First-principles data

crystal; symmetry; system; functional; remark; result; measured
tetragonal YLuCuO2; I4mm; -; PBEsol; -; frequency of the lowest Γ-point optical mode (negative values denote imaginary frequencies) 66.80 1/cm; -
hcp Cd; -; -2.25% uniaxial strain along [11-20], other dimensions held; HSE06; without LO-TO splitting; highest-frequency Γ mode without LO–TO splitting 108 1/cm; -
monoclinic CaC2N2Se2; C2/c; +2.4% uniaxial strain along [010]; r²SCAN; without LO-TO splitting; highest-frequency Γ mode without LO–TO splitting 2072 1/cm; -
cubic HfPd3; Pm-3m; -; MS-PBEl; -; N(E) within ~0.4 eV of E_F 0.302 states/eV per atom; -
ceria (CeO2); -; +0.5% biaxial strain in the (111) plane; r²SCAN; -; "strain energy 0.350 meV atom⁻¹; half-trace of the in-plane stress tensor (compression negative) 1.178 GPa"; -
trigonal Mg2HgZnS4; P3m1; -; PBEsol; -; "hole effective mass (harmonic mean over directions) 0.419 mₑ; arithmetic mean of the Voigt and Reuss shear moduli 19.40 GPa; aggregate Young's modulus Y (VRH) 52.69 GPa; elastic constant C11 87.68 GPa; elastic constant C12 49.93 GPa"; -
tetragonal SrRuP; P4/nmm; -2.4% biaxial strain in the (001) plane; SCAN; -; calculated electronic band gap 0.00 eV; -
orthorhombic Zr2MoWGe4Si4; C222; -; HSE06; -; Θ_D (elastic) 492.4 K; -
trigonal Fe2Zn2Ge; P-3m1; -; PBEsol; -; "N(E) within ~0.2 eV of E_F 0.602 states/eV per atom; spin polarisation near the Fermi level -7.45 %; arithmetic mean of the Voigt and Reuss shear moduli 47.62 GPa; aggregate Young's modulus Y (VRH) 125.8 GPa; elastic constant C11 214.5 GPa; elastic constant C12 112.5 GPa"; -
tetragonal CaAg2Ge2; I4/mmm; -1% uniaxial strain along [110]; PET-MAD-S 1.6 (machine-learned potential); -; volume per atom 20.3 A^3/atom; unstrained CaAg2Ge2 (I4/mmm): volume 20.49 Å³/atom (diffraction)
tetragonal Pd5Sn7; I4mm; -; SG4; -; N(E) within ~0.4 eV of E_F 0.382 states/eV per atom; -
monoclinic Cu2Tl2STe3; C2; -; PBEsol; -; ΔE_f -0.11 eV atom⁻¹; -
312 MAX phase Ti3C2Ge; -; +1.6% biaxial strain in the (0001) plane; PBEsol; -; "N(E) within ~0.4 eV of E_F 0.320 states/eV per atom; strain energy 7.721 meV atom⁻¹; half-trace of the in-plane stress tensor (compression negative) 6.366 GPa"; -
Ga7NAs6; R3m; on the lattice of Ga7NP6; TASK; -; calculated electronic band gap 0.00 eV; -
tetragonal BaMn2Sb2O; P4/mmm; -; PBEsol; -; volume per atom 21.2 A^3/atom; -
trigonal SiGe; P3m1; at 1.5 GPa; PBEsol; without LO-TO splitting; highest-frequency Γ mode without LO–TO splitting 414 1/cm; Si0.5Ge0.5 (diamond-type random alloy, Fd-3m): highest zone-centre phonon 490 cm⁻¹ (film, 300 K, Raman scattering)
MgAg2Cu; I4/mmm; -; PET-OMAD-S (machine-learned potential); -; ΔE_f -0.09 eV atom⁻¹; -
tetragonal YVS4; I4_1/amd; -; PBEsol; -; volume per atom 23.3 A^3/atom; -
Ba2SeH2; I4/mmm; +1% biaxial strain in the (100) plane; HSE06; -; volume per atom 24.6 A^3/atom; -
rutile VO2; P42/mnm; at 4.5 GPa; PBEsol; -; volume per atom 9.4 A^3/atom; VO2 (P42/mnm) at ambient pressure: volume 9.77 Å³/atom (diffraction)
rhombohedral RbNa2As; R-3m; -; PBEsol; -; ΔE_f -0.32 eV atom⁻¹; -
K6O2Te; P-31m; on the lattice of K6O2Se; PBEsol; without LO-TO splitting; highest-frequency Γ mode without LO–TO splitting 319 1/cm; -
orthorhombic CaO2; Immm; -0.75% biaxial strain in the (100) plane; PET-OMat-S (machine-learned potential); -; volume per atom 13.0 A^3/atom; -
Mg2BeHg3Se3Te3; Cm; -; HSE06; -; ΔE_f -0.62 eV atom⁻¹; -
tetragonal Pb3W2N6; I4/mmm; on the lattice of Ca3W2N6; PBEsol; -; "mean distance to the closest neighbouring atom 2.037 Å; avg. 1NN shell distance (Pb site) 2.474 Å"; -
monoclinic PbMgSSe; C2/m; -; vdW-DF2; -; hole effective mass (harmonic mean over directions) 0.443 mₑ; -
trigonal MoNb2AlC2; P3m1; -; PBEsol; -; frequency of the lowest Γ-point optical mode (negative values denote imaginary frequencies) 62.04 1/cm; -
monoclinic Cs2SrPb2Se4; C2/m; -; r2SCAN+rVV10; -; ΔE_f -1.29 eV atom⁻¹; -
orthorhombic AlB2PAs2; Imm2; -1% uniaxial strain along [010]; HSE06; -; calculated smallest valence-to-conduction band gap at the same k-point 2.114 eV; -
cubic LiLaPtSn; F-43m; -; r²SCAN; -; calculated electronic band gap 0.78 eV; -
AuIn3As2Te2; P-4m2; at 4 GPa; PET-OMat-S (machine-learned potential); -; volume per atom 29.7 A^3/atom; -
cubic Co4HfV3; Im-3m; -; PET-OMat-S (machine-learned potential); -; volume per atom 13.1 A^3/atom; -